First-principles data

Calculations on 2H-indium arsenide (under uniaxial strain of +1% in the [11-20] direction) with PET-MAD-S 1.6 (machine-learned potential) (remark: without LO-TO splitting) yield a highest Γ-point phonon frequency of 208 cm^-1. In the lab, InAs (P63mc) shows a highest zone-centre phonon of 217.2 cm⁻¹ (nanostructure, 78 K, Raman scattering).
With PET-OMAD-S (machine-learned potential), we obtain for V4NbC4 [I4/m] (remark: without LO-TO splitting) a highest Γ-point phonon frequency of 712 cm^-1.
Calculations on tetragonal perovskite lead titanate (under uniaxial strain of +1% in the [100] direction) with DFT (PBEsol) (remark: without LO-TO splitting) yield a highest Γ-point phonon frequency of 659 cm^-1. Experimentally, unstrained PbTiO3 (tetragonal perovskite, P4mm) has a highest zone-centre phonon of 626.8 cm⁻¹ (ceramic, 300 K, unpolarised Raman).
Calculations on hexagonal CaGeRh3Sn [P-6m2] with rev-vdW-DF2 (remark: without LO-TO splitting) yield a highest Γ-point phonon frequency of 257 cm^-1.
With DFT-LDA, we obtain for rhombohedral AsCaClMg [R-3m] (remark: doubtful: it relaxed to a cell whose proportions differ from the given one's by over 8%; without LO-TO splitting) a highest Γ-point phonon frequency of 298 cm^-1.
With DFT-LDA, we obtain for rhombohedral CdPb3Se3Te [R3m] (remark: without LO-TO splitting) a highest Γ-point phonon frequency of 189 cm^-1.
With HSE06 hybrid DFT, we obtain for NiAs-type CuSn [P63/mmc] (+2% biaxial strain parallel to (0001), zero out-of-plane strain) (remark: without LO-TO splitting) a highest Γ-point phonon frequency of 218 cm^-1.
Calculations on Heusler Co2GeTi (in the TiCo2Si lattice) with DFT (PBEsol) (remark: without LO-TO splitting) yield a highest Γ-point phonon frequency of 281 cm^-1.
With MACE-MPA-0 (machine-learned potential), we obtain for monoclinic BiGaO3 [Cm] (remark: without LO-TO splitting) a highest Γ-point phonon frequency of 582 cm^-1.
Calculations on rhombohedral graphite (carbon) (shear strain of +2.25% between the [1-100] and [11-20] directions) with BEEF-vdW (remark: without LO-TO splitting) yield a highest Γ-point phonon frequency of 1579 cm^-1. In the lab, unstrained C (diamond, Fd-3m) shows a highest zone-centre phonon of 1332 cm⁻¹ (single crystal, Raman).
Calculations on tetragonal bismuth telluride (Bi2Te3) [I41md] with PET-OMat-S (machine-learned potential) (remark: without LO-TO splitting) yield a highest Γ-point phonon frequency of 131 cm^-1. Measurements on Bi2Te3 (R-3m) find a highest zone-centre phonon of 134 cm⁻¹ (single crystal, 298 K, A1g Raman mode, bulk, Raman spectroscopy).
With r2SCAN meta-GGA, we obtain for orthorhombic MgSSeZn [Pmm2] (remark: without LO-TO splitting) a highest Γ-point phonon frequency of 345 cm^-1.
With GFN1-xTB (tight binding), we obtain for monoclinic HgPb3Te4 [C2/m] (remark: without LO-TO splitting) a highest Γ-point phonon frequency of 157 cm^-1.
With r2SCAN meta-GGA, we obtain for tetragonal Mg2ScY3 [P4/mmm] (under uniaxial strain of -3% in the [100] direction) (remark: without LO-TO splitting) a highest Γ-point phonon frequency of 228 cm^-1.
Calculations on rhombohedral MgPb2SnTe4 [R-3m] with r2SCAN meta-GGA (remark: without LO-TO splitting) yield a highest Γ-point phonon frequency of 197 cm^-1.
Calculations on tetragonal Co2HfSi2 [I4/mmm] (+1.5% biaxial strain parallel to (100), zero out-of-plane strain) with CHGNet 0.3.0 (machine-learned potential) (remark: without LO-TO splitting) yield a highest Γ-point phonon frequency of 355 cm^-1.